At the r²SCAN level, tetragonal Be₂CdHgSe₄ (I-4, #82) shows a lowest optical phonon at the zone centre (negative if imaginary) of 47.32 cm⁻¹, a mean lattice thermal conductivity at 300 K of 3.034 W/(m K), a lattice thermal conductivity across the c axis at 300 K of 3.227 W/(m K), a lattice thermal conductivity along the c axis at 300 K of 2.649 W/(m K) and a mean lattice thermal conductivity at 300 K with a single isotope of each element of 3.073 W/(m K).
According to optB88-vdW, orthorhombic PbTe₃Zn₂ (Imm2, #44) (same cell size and shape as HgZn₂Te₃) has a theoretical smallest direct gap of 1.522 eV.
At the r²SCAN level, tetragonal CaS₂ (I4/mcm, #140) shows an elastic constant C13 of 22.56 GPa, an elastic constant C33 of 109.7 GPa, an elastic constant C44 of 32.36 GPa, a Poisson's ratio (Hill average) of 0.239, a longitudinal speed of sound in a polycrystal of 6.367 km/s and a transverse speed of sound in a polycrystal of 3.728 km/s.
According to r²SCAN, cubic BaMg₃Se₄ (Pm-3m, #221) has a hole mass (harmonic mean over directions) of 0.394 m_e.
According to HSE06, orthorhombic PbS₂Zn (Pmn2₁, #31) (at 2 GPa) has a theoretical smallest direct gap of 1.607 eV.
According to HSE06, rhombohedral IrLa₆O₁₂ (R-3, #148) (uniaxial strain ε = +2.4% along [0001]) has a mean transverse strain of -0.661 %.
According to rVV10, monoclinic O₄Sn₃ (P2₁/c, #14) (uniaxial strain ε = +1% along [001]) has a lowest optical phonon at the zone centre (negative if imaginary) of 70.86 cm⁻¹.
According to PBEsol, orthorhombic AlGa₃N₂P₂ (Amm2, #38) has a bulk modulus of 120 GPa.
At the PBEsol level, delafossite AgAlO2 (R-3m) (at 12 GPa) shows an elastic constant C33 of 623.3 GPa, an elastic constant C44 of 11.02 GPa and a Poisson's ratio (Hill average) of 0.372.
At the PBEsol level, tetragonal CsH₈Pd₂Rb₃ (P-4, #81) shows an electron effective mass of 1.03 electron masses.
At the r2SCAN+SOC level, monoclinic Cu₂HgSSnTe₃ (Cm, #8) shows a density of states within about 0.2 eV of the Fermi level of 0.048 states/eV per atom.
According to rVV10, monoclinic ordered Ga₂Se₂.₅S₀.₅ (Cm, #8) has a volume of 24 Å³ per atom.
According to mBEEF, CsSbCl6 (R-3) has a volume of 32 Å³ per atom.
At the r²SCAN level, orthorhombic BaN₈OSi₆ (Imm2, #44) (at 6 GPa) shows a volume of 12 Å³ per atom.
According to PBEsol, tetragonal Al₂GaMn (I4/mmm, #139) has a lowest optical phonon at the zone centre (negative if imaginary) of 174.9 cm⁻¹.
At the r²SCAN level, CsRbNa2S2 (P4mm) shows a lattice constant a of 4.753 Å, a lattice constant c of 7.737 Å, a density of 3.121 g/cm³, a mean distance to the nearest neighbour of 3.050 Å and a mean distance from Na to its 4 nearest neighbours of 2.824 Å.
At the PBEsol level, orthorhombic AlGa₂Ge₂IrSc₃ (Amm2, #38) shows a density of states within about 0.2 eV of the Fermi level of 0.289 states/eV per atom, a shear modulus (Hill average) of 75.80 GPa, a Young's modulus (Hill average) of 186.4 GPa, a Poisson's ratio (Hill average) of 0.230, a longitudinal speed of sound in a polycrystal of 5.586 km/s and a transverse speed of sound in a polycrystal of 3.309 km/s.
At the r²SCAN level, tetragonal AsIn₆P₅ (P-4m2, #115) shows a hole mass (harmonic mean over directions) of 0.145 m_e.
According to PET-OMAD-S (machine-learned potential), hexagonal P₄Ru₆Sc (P-6m2, #187) has a volume of 13 Å³ per atom.
At the mBEEF level, orthorhombic NiSb₂ (Pnnm, #58) shows a volume of 20 Å³ per atom. Experimentally, it has a volume of 19.00 Å³/atom (diffraction).
According to PBE0, rhombohedral Ag₂Cl₆SnSr (R3, #146) has an elastic constant C33 of 27.07 GPa, an elastic constant C44 of 6.88 GPa, a Poisson's ratio (Hill average) of 0.383, a longitudinal speed of sound in a polycrystal of 2.944 km/s, a transverse speed of sound in a polycrystal of 1.284 km/s and an elastic Debye temperature of 141.5 K.
At the PET-OMAD-S (machine-learned potential) level, hexagonal CdMgTe₃Zn (P6₃mc, #186) shows a shear modulus (Hill average) of 14.62 GPa, a Young's modulus (Hill average) of 39.10 GPa, an elastic constant C11 of 59.74 GPa, an elastic constant C12 of 32.07 GPa, an elastic constant C13 of 26.08 GPa and an elastic constant C33 of 72.42 GPa.
According to LAK, triclinic BrCdCl₅KSb (P1, #1) has a theoretical band gap of 3.8 eV.
According to PET-OMAD-S (machine-learned potential), CsAlSe3 (Cc) (-0.8% biaxial strain in the (001) plane) (remark: without LO-TO splitting) has a highest zone-center phonon of 392 cm⁻¹.
At the LDA level, Ag2CdSiSe4 (I-42m) shows a bulk modulus of 66 GPa.
At the r²SCAN level, AlB2-type B₂Ti (P6/mmm, #191) (uniaxial strain ε = -2.25% along [11-20]) (remark: without LO-TO splitting) shows a highest zone-center phonon of 961 cm⁻¹.
According to r²SCAN, cristobalite-type AsBO₄ (I-4, #82) (remark: without LO-TO splitting) has a highest zone-center phonon of 983 cm⁻¹.
At the HSE06 level, monoclinic AgKO₂ (C2/c, #15) shows a volume of 20 Å³ per atom.
At the HSE06 level, beta-Sn (I4₁/amd, #141) shows a lowest optical phonon at the zone centre (negative if imaginary) of 47.39 cm⁻¹.
At the WC level, rhombohedral CuOSc₂ (R3m, #160) (+3% equibiaxial strain in (0001)) shows a density of states within about 0.2 eV of the Fermi level of 0.720 states/eV per atom and a mean Fermi velocity of 2.361 10⁵ m/s.
At the GLLB-SC level, cubic KO₃Ta (Pm-3m, #221) (P4mm symmetry prior to optimization) shows a theoretical band gap of 4.4 eV. As measured, it has a band gap of 3.5 eV (perovskite).
According to HISS, hexagonal Ni₆TaZn (P-6m2, #187) has a theoretical band gap of 0.0 eV.